NiMnI (P-3m1, #164) by r2SCAN+rVV10 (remark: the magnetic order is undecided) -> maximum local magnetic moment 4.10 μB, magnetisation μ_0M 0.89 T, magnitude of the spin polarization at the Fermi level 100 %, magnetic energy difference ΔE = E_other − E_FM (lowest-energy other order) -0.2 meV per magnetic atom
Cr2VO5 (Cc, #9) by r2SCAN -> maximum local magnetic moment 2.40 μB, magnetisation μ_0M 1.02 T, magnetic energy difference ΔE = E_other − E_FM (lowest-energy other order) 6.2 meV per magnetic atom
Na3CoO4 (Pmn2_1, #31) by r2SCAN+U -> maximum local magnetic moment 2.41 μB, magnetisation μ_0M 0.40 T, magnetic energy difference ΔE = E_other − E_FM (lowest-energy other order) 2 meV per magnetic atom
YCo2Ga5 (P4/mmm, #123) by r2SCAN -> maximum local magnetic moment 1.19 μB, magnetisation μ_0M 0.00 T, magnitude of the spin polarization at the Fermi level 0.0 %, magnetic energy difference ΔE = E_other − E_FM (lowest-energy other order) -28 meV per magnetic atom
ZrHg (P4/mmm, #123) by r2SCAN (remark: the magnetic order is undecided) -> maximum local magnetic moment 0.50 μB, magnitude of the spin polarization at the Fermi level 16 %
KNiCoS2 (I-4m2, #119) by r2SCAN (remark: the magnetic order is undecided) -> maximum local magnetic moment 2.21 μB, magnetisation μ_0M 0.00 T, magnitude of the spin polarization at the Fermi level 0.0 %, magnetic energy difference ΔE = E_other − E_FM (lowest-energy other order) -3 meV per magnetic atom
BaMo2O4 (P-1, #2) by r2SCAN+U -> maximum local magnetic moment 1.72 μB, magnetisation μ_0M 0.00 T
SrFe2F6 (Fddd) by r2SCAN+U -> maximum local magnetic moment 3.49 μB, magnetisation μ_0M 0.70 T, magnetic energy difference ΔE = E_other − E_FM (lowest-energy other order) 1 meV per magnetic atom
Sc2Mn3Rh (Cmcm, #63) by r2SCAN -> maximum local magnetic moment 3.41 μB, magnetisation μ_0M 0.00 T, magnitude of the spin polarization at the Fermi level 0.0 %, magnetic energy difference ΔE = E_other − E_FM (lowest-energy other order) -240 meV per magnetic atom
cobalt tetrafluoride (R-3, #148) by r2SCAN+U -> maximum local magnetic moment 2.30 μB, magnetisation μ_0M 0.54 T, magnetic energy difference ΔE = E_other − E_FM (lowest-energy other order) 8 meV per magnetic atom
Na8Fe2O7 (R-3, #148) by r2SCAN -> maximum local magnetic moment 3.54 μB, magnetisation μ_0M 0.00 T, magnetic energy difference ΔE = E_other − E_FM (lowest-energy other order) -157 meV per magnetic atom
Eu2CrTaO6 (Fm-3m, #225) by r2SCAN+U -> maximum local magnetic moment 6.79 μB, magnetisation μ_0M 1.05 T, magnitude of the spin polarization at the Fermi level 100 %, magnetic energy difference ΔE = E_other − E_FM (lowest-energy other order) -47 meV per magnetic atom
SrLa3Co3C3 (Pmmm, #47) by r2SCAN -> maximum local magnetic moment 1.24 μB, magnetisation μ_0M 0.00 T, magnitude of the spin polarization at the Fermi level 0.0 %, magnetic energy difference ΔE = E_other − E_FM (lowest-energy other order) -95 meV per magnetic atom
AgLa2CoO6 (P2_1/c, #14) by PBE -> maximum local magnetic moment 1.01 μB, magnetisation μ_0M 0.18 T, magnitude of the spin polarization at the Fermi level 99 %, magnetic energy difference ΔE = E_other − E_FM (lowest-energy other order) 41 meV per magnetic atom
GdW2N4 (Pc, #7) by r2SCAN -> maximum local magnetic moment 6.83 μB, magnetisation μ_0M 0.00 T, magnitude of the spin polarization at the Fermi level 0.0 %, magnetic energy difference ΔE = E_other − E_FM (lowest-energy other order) -1 meV per magnetic atom
CaNiF5 (Immm, #71) by r2SCAN+U -> maximum local magnetic moment 0.87 μB, magnetisation μ_0M 0.00 T, magnetic energy difference ΔE = E_other − E_FM (lowest-energy other order) -61 meV per magnetic atom
AgCoCl3 (P3m1, #156) by r2SCAN+rVV10 (remark: the magnetic order is undecided) -> maximum local magnetic moment 2.56 μB, magnetisation μ_0M 0.33 T, magnetic energy difference ΔE = E_other − E_FM (lowest-energy other order) 0.0 meV per magnetic atom
MnCrWO6 (P4_2nm, #102) by r2SCAN+U -> maximum local magnetic moment 3.34 μB, magnetisation μ_0M 0.12 T, magnetic energy difference ΔE = E_other − E_FM (lowest-energy other order) -10.4 meV per magnetic atom
VRhPt (Cmmm) by r2SCAN -> maximum local magnetic moment 1.30 μB, magnetisation μ_0M 0.00 T, magnitude of the spin polarization at the Fermi level 0.0 %, magnetic energy difference ΔE = E_other − E_FM (lowest-energy other order) -3 meV per magnetic atom
Fe2NiPt (I-4m2, #119) by PBE -> maximum local magnetic moment 2.85 μB, magnetisation μ_0M 1.53 T, magnitude of the spin polarization at the Fermi level 63 %, magnetic energy difference ΔE = E_other − E_FM (lowest-energy other order) 25 meV per magnetic atom; vs lab value: Fe0.5Pt0.25Ni0.25 (alloy, L1_0, P4/mmm): saturation magnetisation = 1.659 T (film)
FeAs2O6 (P-31m) by r2SCAN+U -> maximum local magnetic moment 3.55 μB, magnetisation μ_0M 0.00 T, magnetic energy difference ΔE = E_other − E_FM (lowest-energy other order) -4 meV per magnetic atom
Li2MoF5 (C2/m) by r2SCAN+U -> maximum local magnetic moment 1.70 μB, magnetisation μ_0M 0.00 T, magnetic energy difference ΔE = E_other − E_FM (lowest-energy other order) -54 meV per magnetic atom
RuTcCl6 (P-31m, #162) by r2SCAN+rVV10 -> maximum local magnetic moment 1.82 μB, magnetisation μ_0M 0.19 T
barium cobalt orthosilicate (Cc, #9) by r2SCAN+U -> maximum local magnetic moment 2.49 μB, magnetisation μ_0M 0.00 T, magnetic energy difference ΔE = E_other − E_FM (lowest-energy other order) -1 meV per magnetic atom
Ta4Fe5Si3 (Amm2, #38) by PBE -> maximum local magnetic moment 1.57 μB, magnetisation μ_0M 0.17 T, magnitude of the spin polarization at the Fermi level 18 %, magnetic energy difference ΔE = E_other − E_FM (lowest-energy other order) -13 meV per magnetic atom
Co6RhIr (Fm-3m, #225) by r2SCAN -> maximum local magnetic moment 2.13 μB, magnetisation μ_0M 1.69 T, magnitude of the spin polarization at the Fermi level 59 %, magnetic energy difference ΔE = E_other − E_FM (lowest-energy other order) 151 meV per magnetic atom
Sc2RhAl3 (P6_3/mmc, #194) by r2SCAN -> maximum local magnetic moment 0.12 μB, magnetisation μ_0M 0.04 T, magnitude of the spin polarization at the Fermi level 19 %, magnetic energy difference ΔE = E_other − E_FM (lowest-energy other order) 5 meV per magnetic atom
Tl2CuBeF6 (P-1, #2) by r2SCAN -> maximum local magnetic moment 0.76 μB, magnetisation μ_0M 0.08 T, magnetic energy difference ΔE = E_other − E_FM (lowest-energy other order) 0.0 meV per magnetic atom
Gd3BiO3 (C2/m, #12) by r2SCAN (remark: the magnetic order is undecided) -> maximum local magnetic moment 6.86 μB
Ca5Ni2O8 (Immm, #71) by r2SCAN+U -> maximum local magnetic moment 1.72 μB, magnetisation μ_0M 0.00 T, magnetic energy difference ΔE = E_other − E_FM (lowest-energy other order) -1 meV per magnetic atom
TlCuMnS2 (Cccm, #66) by r2SCAN -> maximum local magnetic moment 3.85 μB, magnetisation μ_0M 0.00 T, magnetic energy difference ΔE = E_other − E_FM (lowest-energy other order) -316 meV per magnetic atom
iron oxyhydroxide (I4/m, #87) by r2SCAN+U -> maximum local magnetic moment 3.88 μB, magnetisation μ_0M 0.00 T, magnetic energy difference ΔE = E_other − E_FM (lowest-energy other order) -194 meV per magnetic atom; vs lab value: FeO(OH) (Pnma): ordered moment = 3.8 μB (powder, for Fe, quoted from Bocquet and Kennedy); FeO(OH) (goethite, Pnma): saturation magnetisation = 0.0025 T (weak parasitic ferromagnetism, approximate)